DFT results

## D03 triiron silicide, uniaxially strained by +2.4% along [001], zero transverse strain
DFT-LDA results
DOS within ~0.2 eV of EF: 1.099 states/eV per atom
Fermi velocity averaged over the Fermi surface: 1.749 10⁵ m/s
spin polarization near the Fermi level: 25.44 %
maximum site-projected spin moment: 2.372 Bohr magnetons
measured: unstrained Fe3Si (Fm-3m): ordered moment 1.2 μB (for Fe)